Simulation summary

Compound; Symmetry; Case; Theory; Remark; Result; observed
AlPdMg2; P63/mmc; -; EAM (force field); -; "polycrystalline shear modulus in the Voigt-Reuss-Hill approximation 17.94 GPa; Young's modulus (Voigt–Reuss–Hill average) 49.05 GPa; elastic constant C11 100.9 GPa; elastic constant C12 72.60 GPa; elastic constant C13 39.40 GPa; elastic constant C33 72.00 GPa"; -
CrGe; P213; +1.5% biaxial strain in the (001) plane; MS-PBEl; -; average volume per atom 14 Å³ per atom; -
Bi3Sr6IBr2; C2/m; +1.5% biaxial strain in the (001) plane; MACE-MPA-0 (machine-learned potential); -; "strain-induced change in total energy 2.387 meV atom⁻¹; average in-plane normal stress (+ tensile, − compressive) 0.629 GPa"; -
HfZrS3Se; Pm; -2% uniaxial strain along [001]; PET-OMat-S+D3(BJ) (machine-learned potential); -; "strain-induced change in total energy 3.257 meV atom⁻¹; uniaxial stress (tension positive) -2.357 GPa"; -
WTiGe2Si2; F222; -; PBEsol+DMFT; -; "largest persistent d-electron local moment in the paramagnet 0.103 μ_B; largest equal-time local magnetic moment of any d shell 1.632 μ_B; quasiparticle mass enhancement 1.064"; -
La2MgGeO6; R-3; -; ωB97X; -; computed direct band gap 11.50 eV; -
PdInAu; R-3m; -; DFT (r2SCAN); doubtful: the cell is unstable against strain in DFT; "elastic constant C11 89.21 GPa; elastic constant C12 156.7 GPa; elastic constant C13 92.92 GPa; elastic constant C33 142.9 GPa; elastic constant C44 -30.67 GPa"; -
InScS2; P63/mmc; -1.5% biaxial strain in the (0001) plane; r2SCANh; -; "strain-induced change in total energy 3.703 meV atom⁻¹; average in-plane normal stress (+ tensile, − compressive) -1.795 GPa"; -
NbCu2Pt; P4/mmm; -; DFT (PBEsol); doubtful; "c-axis unscreened plasma energy 4.159 eV; c-axis resistivity–mean free path product 9.338 10⁻¹⁶ Ω m²"; -
Pb4MgSSe4; R3m; -; vdW-DF2; -; CBM effective mass 0.64 m0; -
Cu2PdFe; P4mm; +1% uniaxial strain along [100]; DFT (r2SCAN); -; magnetization M 0.8 μB/atom; -
cubic BAs; F-43m; +5.4% shear strain between [110] and [001]; PET-OMat-S+D3(BJ) (machine-learned potential); -; "directionally averaged lattice thermal conductivity κ_L at room temperature 1075 W/(m K); direction-averaged lattice contribution to the thermal conductivity at room temperature with every element isotopically pure 1218 W/(m K)"; unstrained BAs (F-43m): thermal conductivity 1500 W/(m K) (295 K, nanosecond TDTR)